Computed values

Calculations on Ti2HfCN2 (No. 71) with PET-MAD-S 1.6 (machine-learned potential) yield a V/N of 11 Å3/atom.
Calculations on Au3Ag (No. 12) with EAM (force field) yield a V/N of 17 Å3/atom.
With PET-MAD-S 1.6+D3(BJ) (machine-learned potential), we obtain for CuPt-ordered In2PAs (R3m) a V/N of 27 Å3/atom.
Calculations on ordered Hf0.125Zr0.125Ti0.75O2 (No. 47) with MACE-MPA-0 (machine-learned potential) yield a V/N of 11 Å3/atom.
With vdW-DF-cx, we obtain for Sc4AlInN6 (No. 65) a V/N of 11 Å3/atom.
Experiment gives Ce2O3 (P321) a volume of 15.80 Å³/atom (diffraction). Calculations on Ce2O3 (P-3m1) with PET-OMat-S (machine-learned potential) yield a V/N of 15 Å3/atom.
In the lab, NaSnN (P63mc) shows a volume of 17.44 Å³/atom (220 K, diffraction). With PBEsol, we obtain for NaSnN (No. 186) a V/N of 17 Å3/atom.
Calculations on CoSbO4 (No. 119) with PBE yield a V/N of 12 Å3/atom.
Measurements on MgGeO3 (C2/c) find a volume of 10.88 Å³/atom (293 K, diffraction). With RPBE, we obtain for MgGeO3 (magnesium metagermanate) (No. 12) a V/N of 12 Å3/atom.
With PBEsol, we obtain for ordered RuP0.5As0.5 (No. 31) a V/N of 14 Å3/atom.
With SevenNet-l3i5 (machine-learned potential), we obtain for Ga2AlAs2Sb (Pmn21) a V/N of 26 Å3/atom.
Calculations on ordered MoSSe0.5Te0.5 (No. 8) with PET-OMat-S+D3(BJ) (machine-learned potential) yield a V/N of 19 Å3/atom.
With PET-OMat-S (machine-learned potential), we obtain for delafossite PtCoO2 a V/N of 10 Å3/atom.
In experiments on AgSbTe2 (P4/mmm), the volume is 27.91 Å³/atom (293 K, diffraction). Calculations on L11 silver antimony ditelluride with PBE yield a V/N of 29 Å3/atom.
With PET-MAD-S 1.6+D3(BJ) (machine-learned potential), we obtain for ordered InTe0.5S0.5 (No. 31) a V/N of 28 Å3/atom.
Experiment gives Pt (Fm-3m) a volume of 15.09 Å³/atom (diffraction). Calculations on face-centered cubic platinum with PBE yield a V/N of 16 Å3/atom.